Simulation summary

## Ca<sub>3</sub>Cr<sub>2</sub>Si<sub>3</sub>O<sub>12</sub> (Ia-3d)
PBE+U results
heat of formation: -3.1 eV atom⁻¹
expt.: formation enthalpy -6034.6 kJ/mol (uvarovite, 298 K)

## kagome Fe3Sn2 (R-3m)
rVV10 results
heat of formation: 0.1 eV atom⁻¹

## RuGa2 (Fddd)
SCAN results
heat of formation: -0.5 eV atom⁻¹
expt.: formation enthalpy -123 kJ/mol (give or take 0.017, by direct synthesis calorimetry)

## B<sub>12</sub>H<sub>10</sub>O<sub>24</sub>Zn (P2<sub>1</sub>/c)
r2SCAN0 results
heat of formation: -2.1 eV atom⁻¹